* rock-salt LaTe in Fm-3m: PBE+D3 shear modulus (isotropic average) 23.0 GPa, aggregate Young's modulus 61.4 GPa, ν_iso 0.332, single-crystal elastic constant C11 162 GPa, single-crystal elastic constant C12 10.6 GPa, single-crystal elastic constant C13 10.6 GPa
* Al: LDA shear modulus (isotropic average) 33.5 GPa, aggregate Young's modulus 88.8 GPa, ν_iso 0.327, single-crystal elastic constant C11 124 GPa, single-crystal elastic constant C12 65.9 GPa, single-crystal elastic constant C13 65.9 GPa; vs experiment: shear modulus = 26.2 GPa (fcc), Young's modulus = 72 GPa (pure, soft), Poisson's ratio = 0.33 (cast), C11 = 108 GPa (fcc), C12 = 61.9 GPa (0 K, adiabatic)
* cubic ZnS: LAK shear modulus (isotropic average) 34.6 GPa, aggregate Young's modulus 90.2 GPa, ν_iso 0.302, single-crystal elastic constant C11 105 GPa, single-crystal elastic constant C12 61.4 GPa, single-crystal elastic constant C13 61.4 GPa; vs experiment: shear modulus = 33 GPa (cubic, polycrystal, 293 K, isotropic average from single-crystal data), Young's modulus = 74.5 GPa (Cleartran), Poisson's ratio = 0.29 (sphalerite, CVD material), C11 = 107 GPa (cubic), C12 = 64.6 GPa (cubic)
* ferroelectric NaNO2: PBEsol shear modulus (isotropic average) 11.6 GPa, aggregate Young's modulus 30.3 GPa, ν_iso 0.306, single-crystal elastic constant C11 30.7 GPa, single-crystal elastic constant C12 19.1 GPa, single-crystal elastic constant C13 11.2 GPa
* MgCr2O4 in Cmcm, No. 63: r2SCANh shear modulus (isotropic average) 110 GPa, aggregate Young's modulus 281 GPa, ν_iso 0.277, single-crystal elastic constant C11 419 GPa, single-crystal elastic constant C12 121 GPa, single-crystal elastic constant C13 76.7 GPa
* Nb2AlC MAX phase in P63/mmc: revPBE shear modulus (isotropic average) 113 GPa, aggregate Young's modulus 278 GPa, ν_iso 0.226, single-crystal elastic constant C11 306 GPa, single-crystal elastic constant C12 87.2 GPa, single-crystal elastic constant C13 112 GPa; vs experiment: shear modulus = 117 GPa (polycrystal, ultrasonic speeds of sound), Young's modulus = 286 GPa (polycrystal, ultrasonic speeds of sound), Poisson's ratio = 0.21 (polycrystal, ultrasonic speeds of sound)
* orthorhombic SnSe in Pnma, No. 62: MS2 shear modulus (isotropic average) 21.2 GPa, aggregate Young's modulus 52.7 GPa, ν_iso 0.240, single-crystal elastic constant C11 66.5 GPa, single-crystal elastic constant C12 13.9 GPa, single-crystal elastic constant C13 17.6 GPa; vs experiment: shear modulus = 9.7 GPa (ultrasonic pulse echo), Young's modulus = 39 GPa (α), Poisson's ratio = 0.22 (α)
* L12 ScAl3 in Pm-3m, No. 221: RPBE shear modulus (isotropic average) 66.4 GPa, aggregate Young's modulus 157 GPa, ν_iso 0.183, single-crystal elastic constant C11 171 GPa, single-crystal elastic constant C12 38.4 GPa, single-crystal elastic constant C13 38.4 GPa; vs experiment: shear modulus = 68 GPa, Young's modulus = 164.2 GPa (polycrystal, ultrasonic pulse echo), Poisson's ratio = 0.201
* half-Heusler ZrNiSn in F-43m, No. 216: HSE06+D3 shear modulus (isotropic average) 91.8 GPa, aggregate Young's modulus 228 GPa, ν_iso 0.243, single-crystal elastic constant C11 290 GPa, single-crystal elastic constant C12 77.3 GPa, single-crystal elastic constant C13 77.3 GPa; vs experiment: shear modulus = 75.1 GPa (half-Heusler, isotropic polycrystal, printed as c44, RUS), Young's modulus = 241.1 GPa (half-Heusler, polycrystal, nanoindentation), Poisson's ratio = 0.262 (half-Heusler, polycrystal, PECS sintered)
* cubic BaF2: MS2 shear modulus (isotropic average) 25.3 GPa, aggregate Young's modulus 66.6 GPa, ν_iso 0.313, single-crystal elastic constant C11 92.5 GPa, single-crystal elastic constant C12 42.7 GPa, single-crystal elastic constant C13 42.7 GPa; vs experiment: shear modulus = 25 GPa (cubic, polycrystal, 293 K), Young's modulus = 65.6 GPa (295 K, Hill average of single-crystal elastic constants), Poisson's ratio = 0.307 (298 K, Hill average of single-crystal elastic constants), C11 = 89.1 GPa (300 K), C12 = 41.8 GPa (single crystal, 298 K)
* wurtzite CuH: vdW-DF-cx shear modulus (isotropic average) 33.7 GPa, aggregate Young's modulus 92.3 GPa, ν_iso 0.371, single-crystal elastic constant C11 165 GPa, single-crystal elastic constant C12 100 GPa, single-crystal elastic constant C13 95.9 GPa
* matlockite-type SrClF: LDA shear modulus (isotropic average) 30.8 GPa, aggregate Young's modulus 79.5 GPa, ν_iso 0.293, single-crystal elastic constant C11 106 GPa, single-crystal elastic constant C12 35.8 GPa, single-crystal elastic constant C13 50.0 GPa; vs experiment: C11 = 93.8 GPa (ultrasonic and Brillouin scattering), C12 = 29.6 GPa (ultrasonic and Brillouin scattering)
* cubic Na2S: BLYP shear modulus (isotropic average) 18.0 GPa, aggregate Young's modulus 44.0 GPa, ν_iso 0.223, single-crystal elastic constant C11 52.2 GPa, single-crystal elastic constant C12 13.6 GPa, single-crystal elastic constant C13 13.6 GPa; vs experiment: C11 = 81.4 GPa (antifluorite), C12 = 33.4 GPa (antifluorite)
* GdPdBi in F-43m, No. 216: rVV10 shear modulus (isotropic average) 32.3 GPa, aggregate Young's modulus 84.4 GPa, ν_iso 0.309, single-crystal elastic constant C11 116 GPa, single-crystal elastic constant C12 52.5 GPa, single-crystal elastic constant C13 52.5 GPa; vs experiment: Young's modulus = 102 GPa (half-Heusler, polycrystal, spark plasma sintered, PEM)
* fcc Sr: LDA shear modulus (isotropic average) 8.14 GPa, aggregate Young's modulus 20.5 GPa, ν_iso 0.260, single-crystal elastic constant C11 17.5 GPa, single-crystal elastic constant C12 12.6 GPa, single-crystal elastic constant C13 12.6 GPa; vs experiment: shear modulus = 6.08 GPa (fcc, 298 K, annealed), Young's modulus = 15.7 GPa (fcc, 300 K, annealed), Poisson's ratio = 0.28 (fcc, polycrystal), C11 = 14.7 GPa (single crystal, 298 K), C12 = 12.04 GPa (from measured phonon spectra)
* Y3Ga5O12 in Ia-3d: revPBE+D3 shear modulus (isotropic average) 81.5 GPa, aggregate Young's modulus 209 GPa, ν_iso 0.281, single-crystal elastic constant C11 260 GPa, single-crystal elastic constant C12 108 GPa, single-crystal elastic constant C13 108 GPa; vs experiment: shear modulus = 92 GPa (garnet, single crystal, average from measured elastic constants, Brillouin scattering), Young's modulus = 235 GPa (garnet, single crystal, average from measured elastic constants, Brillouin scattering), Poisson's ratio = 0.28 (garnet, single crystal, average from measured elastic constants, Brillouin scattering), C11 = 290.3 GPa (ultrasonic velocities), C12 = 117.3 GPa (ultrasonic velocities)
* geversite (PtSb2): optB88-vdW shear modulus (isotropic average) 54.1 GPa, aggregate Young's modulus 138 GPa, ν_iso 0.275, single-crystal elastic constant C11 205 GPa, single-crystal elastic constant C12 50.8 GPa, single-crystal elastic constant C13 50.8 GPa; vs experiment: C11 = 260 GPa (pyrite, single crystal, 298 K, ultrasonic pulse-echo), C12 = 68 GPa (pyrite, single crystal, 298 K, ultrasonic pulse-echo)
* europium iron garnet (Eu3Fe5O12): LDA shear modulus (isotropic average) 61.0 GPa, aggregate Young's modulus 160 GPa, ν_iso 0.307, single-crystal elastic constant C11 222 GPa, single-crystal elastic constant C12 96.4 GPa, single-crystal elastic constant C13 96.4 GPa; vs experiment: shear modulus = 74.5 GPa (garnet, 298 K, Hill average of single-crystal stiffnesses), Young's modulus = 192.6 GPa (garnet, 298 K, Hill average of single-crystal stiffnesses), Poisson's ratio = 0.293 (garnet, 298 K, Hill average of single-crystal stiffnesses), C11 = 251 GPa (garnet, single crystal, 300 K), C12 = 107 GPa (garnet)
* Cr2GeC MAX phase: r2SCANh shear modulus (isotropic average) 98.8 GPa, aggregate Young's modulus 245 GPa, ν_iso 0.238, single-crystal elastic constant C11 302 GPa, single-crystal elastic constant C12 115 GPa, single-crystal elastic constant C13 80.6 GPa; vs experiment: shear modulus = 80 GPa (ultrasound), Young's modulus = 245 GPa, Poisson's ratio = 0.29 (211 MAX phase)
* Yb2Ti2O7 in Fd-3m, No. 227: MS2 shear modulus (isotropic average) 107 GPa, aggregate Young's modulus 272 GPa, ν_iso 0.271, single-crystal elastic constant C11 355 GPa, single-crystal elastic constant C12 120 GPa, single-crystal elastic constant C13 120 GPa
* α-BeO: optB88-vdW shear modulus (isotropic average) 159 GPa, aggregate Young's modulus 383 GPa, ν_iso 0.203, single-crystal elastic constant C11 442 GPa, single-crystal elastic constant C12 120 GPa, single-crystal elastic constant C13 83.2 GPa; vs experiment: shear modulus = 159 GPa (298 K, polycrystal average from single-crystal values), Young's modulus = 380 GPa (ceramic, 298 K), Poisson's ratio = 0.26 (ceramic, 99.5% BeO), C11 = 470 GPa (bromellite, 298 K), C12 = 126.5 GPa (wurtzite, single crystal, 298 K, adiabatic), C13 = 88.48 GPa (wurtzite, single crystal, 298 K, adiabatic)
* gray As: LDA shear modulus (isotropic average) 44.2 GPa, aggregate Young's modulus 107 GPa, ν_iso 0.211, single-crystal elastic constant C11 158 GPa, single-crystal elastic constant C12 46.9 GPa, single-crystal elastic constant C13 33.0 GPa; vs experiment: Young's modulus = 75.8 GPa, C11 = 123.6 GPa (295 K, quoted from Pace et al.), C12 = 30.3 GPa (trigonal, single crystal, 298 K), C13 = 62.3 GPa (α-As)
* FeAl2O4 in Fd-3m, No. 227: r2SCAN+U shear modulus (isotropic average) 85.9 GPa, aggregate Young's modulus 226 GPa, ν_iso 0.317; vs experiment: shear modulus = 83.95 GPa (spinel, 298 K, Hill average from single-crystal constants, ultrasonic pulse), Poisson's ratio = 0.324 (spinel, 298 K, Hill average from single-crystal constants, ultrasonic pulse)
* CoPdO2 delafossite: B3LYP shear modulus (isotropic average) 101 GPa, aggregate Young's modulus 261 GPa, ν_iso 0.293, single-crystal elastic constant C11 332 GPa, single-crystal elastic constant C12 120 GPa, single-crystal elastic constant C13 114 GPa